DFT-PBEsol run on MoTa4(100) (space group I4/m), film 7.3 angstroms in thickness finished: computed energy band gap = 0.00 eV
HSE06+D3 run on dehydroxylated pyrophyllite (Al2Si4O11), nanosheet, thickness 1 layer finished: computed energy band gap = 6.29 eV
vdW-DF-C09 run on TiNb3Hf2C6 (space group C2/m) finished: computed energy band gap = 0.00 eV
DSH run on CuPN2 (space group I-42d), Sn substituting for P, 1 in 10 (remark: doubtful) finished: computed maximum gap around the Fermi energy = 2.876 eV
HSE12s run on TiNaK2OF5(100) (space group I4mm), film 8.8 angstroms in thickness finished: computed energy band gap = 6.29 eV
DFT-PBEsol run on TiSiC2 (space group P-4m2) (remark: doubtful: the gap is so narrow that the bands may be inverted) finished: directional harmonic mean hole mass ⟨1/mh*⟩⁻¹ = 0.740 m0
DFT-PBEsol run on Pd12Sc3Sb (space group P4/mmm), point defect Pd_{Sc}[0] (site 2 of 2), relative to the pure elements, supercell of 32 atoms finished: energy of formation = 3.50 eV
DFT-PBEsol run on BiInSe2(10-10) (space group R-3m), film 11.0 angstroms in thickness finished: CBM depth below vacuum = 4.13 eV
PET-MAD-S 1.6 (machine-learned potential) run on Cu2Au2InSb (space group Imm2) finished: max. Γ phonon freq. (computed cell) = 231.8 1/cm
DFT-PBEsol run on MgCdZn5O7 (space group R3m), neutral Cd-on-Zn antisite (site 1 of 5), 42-atom cell, from the pure elements finished: energy of formation = 1.06 eV
DFT-PBEsol run on 6H-barium ruthenate (space group P63/mmc), point defect Lu_{Ba} (site 2 of 2), site fraction 1/6 finished: substitutional energy = -0.01 eV
DFT-HSE06 run on CrZr10Sb4As (space group C2), point defect Sb_{i}[0], relative to the pure elements, supercell of 32 atoms (remark: doubtful: it includes the strain energy of another functional's geometry) finished: energy of formation = 1.96 eV
HISS run on Au2Ag (space group Pnma) finished: electronic DOS in a window of about ±0.4 eV centered on the Fermi energy = 0.219 states/eV per atom
MS-B86bl run on Bi3Pd12Pt (space group P4/mmm), point defect Pt_{Bi}[0] (site 2 of 2), simulation box of 32 atoms finished: electronic DOS in a window of about ±0.4 eV centered on the Fermi energy = 0.961 states/eV per atom
SevenNet-l3i5 (machine-learned potential) run on ordered In0.6Ga0.4P (space group Cm) finished: mean atomic volume = 24.2 Å^3/atom
TASK run on LaCrP2O8 (space group P-3), Si substituting for P, 1 in 6 finished: net μ_spin per cell = 7.995 μB, maximum spin magnetic moment on a single atom = 2.796 μB
DFT-HSE06 run on Ga2Ir4SrGe4(001) (space group I-42m), film 4.5 angstroms in thickness finished: electronic DOS in a window of about ±0.2 eV centered on the Fermi energy = 0.556 states/eV per atom
DFT-PBEsol run on Bi4PdRh (space group P4/mmm) finished: compression modulus = 92 GPa
DFT-r2SCAN run on Al2InSb3(100) (space group C2), film 20.0 angstroms in thickness finished: specific surface energy = 0.55 J/m2
DFT-r2SCAN run on Mg2Au4AgAl (space group R-3m) finished: mean atomic volume = 17.0 Å^3/atom
DFT-HSE06 run on Sc3PtGa5 (space group P-62m), (10-10) surface, 22.9 Å film (remark: doubtful: it includes the strain energy of another functional's geometry) finished: specific surface energy = 1.62 J/m2
DFT-PBEsol run on Fe2Ni7 (space group P-62m), neutral Ni vacancy (11-fold site), 27-atom cell finished: electronic DOS in a window of about ±0.4 eV centered on the Fermi energy = 1.102 states/eV per atom, spin polarisation of the electronic states near the Fermi level = -49.17 %, net μ_spin per cell = 28.5 μB, maximum spin magnetic moment on a single atom = 2.671 μB
GAM run on Nb3Mo3Pt2 (space group R32) (remark: doubtful: it includes the strain energy of another functional's geometry) finished: mixing enthalpy with respect to Pm-3n Mo3Pt and Pm-3n Nb3Pt = -1.747 meV/atom
r2SCAN+D3(BJ) run on ordered Cd0.625Hg0.375O (space group P1) finished: mixing enthalpy with respect to Pnma HgO and Pnma CdO = 20.39 meV/atom
DFT-r2SCAN run on Fe2Co8Ni5Pd (space group Cm) finished: formation energy per atom = 0.00 eV/atom
DFT-r2SCAN run on MoSi2 (space group Pnma) finished: mean atomic volume = 14.1 Å^3/atom; vs expt.: MoSi2 (I4/mmm): volume 13.42 Å³/atom (diffraction)
DFT-r2SCAN run on Ca4GeTe3S2 (space group P1) finished: threshold energy for strong absorption (10 per micrometer) = 2.849 eV, reflectivity at 589 nm = 25.12 %, extinction coefficient k at 589 nm = 0.000, n(193 nm) = 1.736, extinction coefficient k at 193 nm = 1.851
EAM (force field) run on Mo5W4Ta (space group P4/mmm) finished: C44 = 125.7 GPa, polycrystalline Poisson's ratio ν (Hill average) = 0.303, speed of sound (longitudinal, polycrystalline) = 5.574 km s⁻¹, vt (polycrystal) = 2.961 km s⁻¹, θD from the mean sound velocity = 390.6 K
GAM run on Ti2IrNiCu2Al2 (space group P-4m2), Zn substituting for Cu (site 1 of 2), 1 in 8 (remark: doubtful: it includes the strain energy of another functional's geometry) finished: substitutional energy = 0.09 eV
vdW-DF-C09 run on TiAl2PbO6(001) (space group C2/c), film 11.1 angstroms in thickness (remark: doubtful: it includes the strain energy of another functional's geometry) finished: specific surface energy = 1.24 J/m2
DFT-r2SCAN run on EuCdSn (space group P63mc), (10-10) surface, 16.9 Å film finished: computed energy band gap = 0.00 eV
HISS run on SrSn5Te6 (space group C2/m) finished: effective mass of electrons = 0.14 m0